Calculated properties

With LAK, we obtain for an ultrathin sheet of SnTe₂Zn (in-plane strain: -1.5%, biaxial) (remark: doubtful) an ionization energy of 5.83 eV.
Calculations on ordered W₀.₅Mo₀.₅O₂ in Cmmm, no. 65 with DFT (r2SCAN) yield a lowest optical phonon at the zone centre (negative if imaginary) of 131.7 cm⁻¹.
Calculations on MoS₃TeW in P3m1, no. 156 (-3% equibiaxial strain in (0001)) with PBE+D3(BJ) yield a strain normal to the (0001) plane of 1.099 %.
With DFT (r2SCAN), we obtain for CuPt-type CuGaS₂ a volume of 17.4 Å³ per atom. When CuGaS2 (I-42d) is measured, the volume is 18.72 Å³/atom (diffraction).
With DFT (r2SCAN), we obtain for LiSbO3 in R-3 (on the lattice of LiBiO3) a static dielectric constant of 13.1.
With PET-OMat-S+D3(BJ) (machine-learned potential), we obtain for BaCs₂GeI₆ in P4/mmm, no. 123 (external pressure of 1.5 GPa) a volume of 47.1 Å³ per atom.
Calculations on Ta2Nb4CN2 in C2 (+0.5% uniaxial strain along [001]) with DFT (r2SCAN) yield a longest distance from Nb to its first shell of neighbours of 2.179 Å and a mean transverse strain of -0.145 %.
Calculations on MgCdTe2 in R3m (on the lattice of MgZnTe2) with HSE06@PBE yield a calculated band gap of 2.46 eV.
Calculations on HfMg₄O₈Si in C2/m, no. 12 (-1% axial strain in the [010] direction) with DFT (PBE) yield a lattice constant a of 10.47 Å, a lattice constant b of 5.911 Å, a lattice constant c of 6.021 Å, a density of 4.696 g/cm³, a mean distance to the nearest neighbour of 1.912 Å and a shortest distance from O to its first shell of neighbours of 1.799 Å.
With DFT (PBE), we obtain for AlCa₂O₆Ta in P4/mmm, no. 123 a lowest optical phonon at the zone centre (negative if imaginary) of -72.71 cm⁻¹, a mean electronic relative permittivity of 4.536, a long-wavelength refractive index (mean over directions) of 2.130 and a birefringence (extraordinary less ordinary index) of -0.026.
Calculations on diamond-cubic Ge in Fd3̄m, no. 227 with GFN1-xTB (tight binding) yield a shear modulus (Hill average) of 33.81 GPa, a Young's modulus (Hill average) of 87.26 GPa, an elastic constant C11 of 105.1 GPa, an elastic constant C12 of 51.61 GPa, an elastic constant C44 of 39.55 GPa and a Poisson's ratio (Hill average) of 0.291. When it is measured, the shear modulus is 54.5 GPa (isotropic aggregate from single-crystal elastic data), the Young's modulus is 128 GPa, the C11 is 128.9 GPa (cubic, single crystal), the C12 is 48.26 GPa (diamond, single crystal, 298 K, adiabatic), the C44 is 67.1 GPa (at room temperature, by ultrasonic waves, on a single crystal) and the Poisson's ratio is 0.278 (cubic).
With DFT (PBEsol), we obtain for L12 NbRu₃ a formation energy of -0.13 eV per atom.
With revPBE, we obtain for ScLuO3 in P3m1 a formation energy of -3.44 eV per atom.
With DFT (LDA), we obtain for B₃InSb₄ in R3m, no. 160 (remark: doubtful) a density of states within about 0.2 eV of the Fermi level of 0.285 states/eV per atom.
With DFT (r2SCAN), we obtain for N₇Ti₆Zr in C2/m, no. 12 (-0.8% equibiaxial strain in (001)) a density of states within about 0.4 eV of the Fermi level of 0.396 states/eV per atom, an energy relative to the unstrained cell of 2.477 meV/atom and a mean in-plane stress, positive in tension of -4.708 GPa.
Calculations on F₉Mg₂NiRb₃ in P6₃/mmc, no. 194 with DFT (r2SCAN) yield a largest spin moment on one atom of 1.780 μB.